| Crystal | expt. | Theory | Theoretical band gap [eV] |
|---|---|---|---|
| spinel cadmium aluminum selenide | CdAl2Se4 (I-4): band gap 3.08 eV (13 K, optical energy gap) | PBEsol | 1.18 |